Q: What does r²SCAN give for CoSc₂As [Amm2, #38]?
A: The largest on-site spin moment (sphere-integrated) is 1.38 Bohr magnetons.

Task: estimate the r²SCAN result for Pd₃MnSr₂As₄ [P4̄m2, #115].
Answer: largest on-site spin moment (sphere-integrated) 4.02 Bohr magnetons

Q: What does r2SCAN+rVV10 give for RuNaH₂Cl₈ [C2/m, #12]?
A: The largest on-site spin moment (sphere-integrated) is 1.77 Bohr magnetons.

Task: estimate the r2SCAN+U result for MgV3O7 [Pnma].
Answer: largest on-site spin moment (sphere-integrated) 0.72 Bohr magnetons, average spin splitting in the highest 1 eV of occupied states 0.000 eV, mean spin splitting ⟨ΔEs⟩ of the empty bands (lowest 1 eV) 0.003 eV and energy difference E_non-AM − EAM between the most stable non-altermagnetic and altermagnetic orders 0.0 meV per magnetic atom

Task: estimate the r2SCAN+U result for Fe₃CaF₉ [P2₁/m, #11].
Answer: largest on-site spin moment (sphere-integrated) 4.05 Bohr magnetons, average spin splitting in the highest 1 eV of occupied states 0.000 eV, mean spin splitting ⟨ΔEs⟩ of the empty bands (lowest 1 eV) 0.00 eV and energy difference E_non-AM − EAM between the most stable non-altermagnetic and altermagnetic orders 0.9 meV per magnetic atom

Q: What does r²SCAN give for VAu4 [I4/m]?
A: The largest on-site spin moment (sphere-integrated) is 2.39 Bohr magnetons.
Experiment gives it an ordered moment of 1 μB (for V, pulsed-field magnetization).

Task: estimate the r2SCAN+U result for K₂NiCO₇P [P2₁/m, #11].
Answer: largest on-site spin moment (sphere-integrated) 1.30 Bohr magnetons

Task: estimate the r2SCAN+U result for Mn₂Zn₄K₂Si₄O₁₅ [Imm2, #44].
Answer: largest on-site spin moment (sphere-integrated) 4.02 Bohr magnetons and energy difference E_non-AM − EAM between the most stable non-altermagnetic and altermagnetic orders -0.4 meV per magnetic atom

Task: estimate the r2SCAN+rVV10 result for OsTl₂Br₂Cl₄ [C2/m, #12].
Answer: largest on-site spin moment (sphere-integrated) 1.13 Bohr magnetons

Task: estimate the r²SCAN result for K3Tl3RuO8 [C2/m].
Answer: largest on-site spin moment (sphere-integrated) 1.23 Bohr magnetons

Q: What does r2SCAN+rVV10 give for CuS2O5 [C2/c]?
A: The largest on-site spin moment (sphere-integrated) is 0.60 Bohr magnetons and the energy difference E_non-AM − EAM between the most stable non-altermagnetic and altermagnetic orders is -0.5 meV per magnetic atom.

Task: estimate the r²SCAN result for CsMnIO6 [P312].
Answer: largest on-site spin moment (sphere-integrated) 2.49 Bohr magnetons

Task: estimate the r2SCAN+U+rVV10 result for Fe₂AgKBr₈ [P3̄, #147].
Answer: largest on-site spin moment (sphere-integrated) 3.86 Bohr magnetons

Task: estimate the r2SCAN+U+rVV10 result for ScFeTlCl₆ [C2, #5].
Answer: largest on-site spin moment (sphere-integrated) 3.62 Bohr magnetons

Q: What does r2SCAN+rVV10 give for Bi₂ScBa₂ [Ibam, #72]?
A: The largest on-site spin moment (sphere-integrated) is 0.51 Bohr magnetons.

Task: estimate the r²SCAN result for Rh₅FeSc₄ [P4/mmm, #123].
Answer: largest on-site spin moment (sphere-integrated) 3.52 Bohr magnetons

Q: What does r2SCAN+U give for MnSrF₄ [Cmc2₁, #36]?
A: The largest on-site spin moment (sphere-integrated) is 4.19 Bohr magnetons and the energy difference E_non-AM − EAM between the most stable non-altermagnetic and altermagnetic orders is -11 meV per magnetic atom.

Task: estimate the r2SCAN+U result for MoGd₃O₇ [P2₁2₁2₁, #19].
Answer: largest on-site spin moment (sphere-integrated) 6.86 Bohr magnetons, average spin splitting in the highest 1 eV of occupied states 0.002 eV, mean spin splitting ⟨ΔEs⟩ of the empty bands (lowest 1 eV) 0.003 eV and energy difference E_non-AM − EAM between the most stable non-altermagnetic and altermagnetic orders 0.8 meV per magnetic atom

Q: What does r2SCAN+U give for Fe₄OF₇ [P2₁, #4]?
A: The largest on-site spin moment (sphere-integrated) is 3.82 Bohr magnetons and the energy difference E_non-AM − EAM between the most stable non-altermagnetic and altermagnetic orders is -2.6 meV per magnetic atom.

Q: What does r²SCAN give for Pd₉V₂Hf [I4/mmm, #139]?
A: The largest on-site spin moment (sphere-integrated) is 1.63 Bohr magnetons.

Q: What does r2SCAN+rVV10 give for AgF₂ [Cmce, #64]?
A: The largest on-site spin moment (sphere-integrated) is 0.49 Bohr magnetons, the average spin splitting in the highest 1 eV of occupied states is 0.042 eV, the mean spin splitting ⟨ΔEs⟩ of the empty bands (lowest 1 eV) is 0.028 eV and the energy difference E_non-AM − EAM between the most stable non-altermagnetic and altermagnetic orders is 0.6 meV per magnetic atom.
In the lab, AgF2 (orthorhombic, Pbca) shows an ordered moment of 0.66 μB (for Ag, 4.2 K).

Task: estimate the r²SCAN result for Ru₃TiO₈ [Immm, #71].
Answer: largest on-site spin moment (sphere-integrated) 1.03 Bohr magnetons

Task: estimate the r²SCAN result for AgVS2 [P-6m2].
Answer: largest on-site spin moment (sphere-integrated) 0.85 Bohr magnetons

Q: What does r2SCAN+rVV10 give for C₆H₁₄ClEuN₁₀O₇ [P1̄, #2]?
A: The largest on-site spin moment (sphere-integrated) is 6.00 Bohr magnetons.

Task: estimate the r²SCAN result for Ce5C6Br3 [C2/m].
Answer: largest on-site spin moment (sphere-integrated) 0.87 Bohr magnetons

Q: What does r2SCAN+U give for FeBiO₃ [Pm, #6]?
A: The largest on-site spin moment (sphere-integrated) is 3.76 Bohr magnetons.
When FeBiO3 (rhombohedrally distorted perovskite, R3c) is measured, the ordered moment is 4.11 μB (single crystal, for Fe).

Task: estimate the r²SCAN result for Al₂Cu₄VSc [P4/mmm, #123].
Answer: largest on-site spin moment (sphere-integrated) 1.84 Bohr magnetons

Q: What does r2SCAN+rVV10 give for Fe₂Se [Cmcm, #63]?
A: The largest on-site spin moment (sphere-integrated) is 3.16 Bohr magnetons.

Q: What does r²SCAN give for NpCaSr₂N₄ [Fmm2, #42]?
A: The largest on-site spin moment (sphere-integrated) is 1.05 Bohr magnetons.

Q: What does r2SCAN+U give for In₂Co₂O₇ [I4₁/amd, #141]?
A: The largest on-site spin moment (sphere-integrated) is 1.05 Bohr magnetons and the energy difference E_non-AM − EAM between the most stable non-altermagnetic and altermagnetic orders is -0.3 meV per magnetic atom.

Task: estimate the r²SCAN result for Ce2MnO2Te2 [C2/m].
Answer: largest on-site spin moment (sphere-integrated) 3.94 Bohr magnetons

Task: estimate the r²SCAN result for Fe₄YGe₆ [I4̄2m, #121].
Answer: largest on-site spin moment (sphere-integrated) 1.32 Bohr magnetons and energy difference E_non-AM − EAM between the most stable non-altermagnetic and altermagnetic orders -6.5 meV per magnetic atom